- SrCu4O3 [Cm]: PET-MAD, harmonic, on a structure that the potential relaxed and DFT didn't lowest Γ-point optical phonon frequency from a machine-learned potential (negative if imaginary) 47 cm⁻¹, maximum phonon frequency at Γ from a machine-learned interatomic potential (no NAC) 613 cm⁻¹, lowest phonon frequency at cell-doubling wavevectors from a machine-learning potential (negative if imaginary) 20 cm⁻¹, frequency of the most unstable phonon mode with a machine-learned interatomic potential (negative, or 0 if all modes are stable) 0 cm⁻¹, upper limit of the phonon spectrum predicted by an ML potential 625 cm⁻¹, average phonon frequency from a machine-learning interatomic potential 251 cm⁻¹
- WCu3As4 [Cm]: PET-MAD, harmonic, on a structure that the potential relaxed and DFT didn't lowest Γ-point optical phonon frequency from a machine-learned potential (negative if imaginary) 10 cm⁻¹, maximum phonon frequency at Γ from a machine-learned interatomic potential (no NAC) 285 cm⁻¹, lowest phonon frequency at cell-doubling wavevectors from a machine-learning potential (negative if imaginary) 3 cm⁻¹, frequency of the most unstable phonon mode with a machine-learned interatomic potential (negative, or 0 if all modes are stable) 0 cm⁻¹, upper limit of the phonon spectrum predicted by an ML potential 289 cm⁻¹, average phonon frequency from a machine-learning interatomic potential 159 cm⁻¹
- Hg2GeBi4 [Pm]: PET-MAD, harmonic, on a structure that the potential relaxed and DFT didn't lowest Γ-point optical phonon frequency from a machine-learned potential (negative if imaginary) 6 cm⁻¹, maximum phonon frequency at Γ from a machine-learned interatomic potential (no NAC) 278 cm⁻¹, lowest phonon frequency at cell-doubling wavevectors from a machine-learning potential (negative if imaginary) 3 cm⁻¹, upper limit of the phonon spectrum predicted by an ML potential 278 cm⁻¹
- Ba3FeTiN4 [C2/c]: PET-OMat, harmonic, on a structure that the potential relaxed and DFT didn't lowest Γ-point optical phonon frequency from a machine-learned potential (negative if imaginary) 27 cm⁻¹, maximum phonon frequency at Γ from a machine-learned interatomic potential (no NAC) 821 cm⁻¹, lowest phonon frequency at cell-doubling wavevectors from a machine-learning potential (negative if imaginary) 14 cm⁻¹, frequency of the most unstable phonon mode with a machine-learned interatomic potential (negative, or 0 if all modes are stable) 0 cm⁻¹, upper limit of the phonon spectrum predicted by an ML potential 822 cm⁻¹, average phonon frequency from a machine-learning interatomic potential 271 cm⁻¹
- Sr2NiGa5Si [Pmma]: PET-MAD, harmonic, on a structure that the potential relaxed and DFT didn't lowest Γ-point optical phonon frequency from a machine-learned potential (negative if imaginary) -122 cm⁻¹, maximum phonon frequency at Γ from a machine-learned interatomic potential (no NAC) 435 cm⁻¹, lowest phonon frequency at cell-doubling wavevectors from a machine-learning potential (negative if imaginary) -122 cm⁻¹, frequency of the most unstable phonon mode with a machine-learned interatomic potential (negative, or 0 if all modes are stable) -122 cm⁻¹, upper limit of the phonon spectrum predicted by an ML potential 440 cm⁻¹
- Cu4SnO4 [Immm]: PET-MAD, harmonic, on a structure that the potential relaxed and DFT didn't lowest Γ-point optical phonon frequency from a machine-learned potential (negative if imaginary) 93 cm⁻¹, maximum phonon frequency at Γ from a machine-learned interatomic potential (no NAC) 689 cm⁻¹, lowest phonon frequency at cell-doubling wavevectors from a machine-learning potential (negative if imaginary) 22 cm⁻¹, frequency of the most unstable phonon mode with a machine-learned interatomic potential (negative, or 0 if all modes are stable) 0 cm⁻¹, upper limit of the phonon spectrum predicted by an ML potential 702 cm⁻¹, average phonon frequency from a machine-learning interatomic potential 300 cm⁻¹
- PdSi6 [Cmcm]: PET-MAD, harmonic, on a structure that the potential relaxed and DFT didn't lowest Γ-point optical phonon frequency from a machine-learned potential (negative if imaginary) 15 cm⁻¹, maximum phonon frequency at Γ from a machine-learned interatomic potential (no NAC) 508 cm⁻¹, lowest phonon frequency at cell-doubling wavevectors from a machine-learning potential (negative if imaginary) 7 cm⁻¹, frequency of the most unstable phonon mode with a machine-learned interatomic potential (negative, or 0 if all modes are stable) 0 cm⁻¹, upper limit of the phonon spectrum predicted by an ML potential 508 cm⁻¹, average phonon frequency from a machine-learning interatomic potential 301 cm⁻¹
- CoGa2Se3 [Pm]: PET-OMat, harmonic, on a structure that the potential relaxed and DFT didn't lowest Γ-point optical phonon frequency from a machine-learned potential (negative if imaginary) 6 cm⁻¹, maximum phonon frequency at Γ from a machine-learned interatomic potential (no NAC) 296 cm⁻¹, lowest phonon frequency at cell-doubling wavevectors from a machine-learning potential (negative if imaginary) -6 cm⁻¹, upper limit of the phonon spectrum predicted by an ML potential 298 cm⁻¹
- BaTiP2 [Pnma]: PET-MAD, harmonic, on a structure that the potential relaxed and DFT didn't lowest Γ-point optical phonon frequency from a machine-learned potential (negative if imaginary) 53 cm⁻¹, maximum phonon frequency at Γ from a machine-learned interatomic potential (no NAC) 432 cm⁻¹, lowest phonon frequency at cell-doubling wavevectors from a machine-learning potential (negative if imaginary) 36 cm⁻¹, frequency of the most unstable phonon mode with a machine-learned interatomic potential (negative, or 0 if all modes are stable) 0 cm⁻¹, upper limit of the phonon spectrum predicted by an ML potential 432 cm⁻¹, average phonon frequency from a machine-learning interatomic potential 195 cm⁻¹
- Y2ZnAs2Se [R3m]: PET-MAD, harmonic, on a structure that the potential relaxed and DFT didn't lowest Γ-point optical phonon frequency from a machine-learned potential (negative if imaginary) 65 cm⁻¹, maximum phonon frequency at Γ from a machine-learned interatomic potential (no NAC) 232 cm⁻¹, lowest phonon frequency at cell-doubling wavevectors from a machine-learning potential (negative if imaginary) 28 cm⁻¹, frequency of the most unstable phonon mode with a machine-learned interatomic potential (negative, or 0 if all modes are stable) 0 cm⁻¹, upper limit of the phonon spectrum predicted by an ML potential 241 cm⁻¹, average phonon frequency from a machine-learning interatomic potential 143 cm⁻¹
- Ruddlesden-Popper distrontium titanate [I4/mmm]: a learned potential, harmonic, on a structure that the potential relaxed and DFT didn't lowest Γ-point optical phonon frequency from a machine-learned potential (negative if imaginary) 123 cm⁻¹, maximum phonon frequency at Γ from a machine-learned interatomic potential (no NAC) 580 cm⁻¹, lowest phonon frequency at cell-doubling wavevectors from a machine-learning potential (negative if imaginary) 72 cm⁻¹, frequency of the most unstable phonon mode with a machine-learned interatomic potential (negative, or 0 if all modes are stable) 0 cm⁻¹, upper limit of the phonon spectrum predicted by an ML potential 842 cm⁻¹, average phonon frequency from a machine-learning interatomic potential 307 cm⁻¹ [measured: highest zone-centre phonon 578 cm⁻¹ (powder, Raman)]
- SrScO [P2/m]: PET-OMat, harmonic, on a structure that the potential relaxed and DFT didn't lowest Γ-point optical phonon frequency from a machine-learned potential (negative if imaginary) 9 cm⁻¹, maximum phonon frequency at Γ from a machine-learned interatomic potential (no NAC) 474 cm⁻¹, lowest phonon frequency at cell-doubling wavevectors from a machine-learning potential (negative if imaginary) 5 cm⁻¹, frequency of the most unstable phonon mode with a machine-learned interatomic potential (negative, or 0 if all modes are stable) 0 cm⁻¹, upper limit of the phonon spectrum predicted by an ML potential 475 cm⁻¹, average phonon frequency from a machine-learning interatomic potential 221 cm⁻¹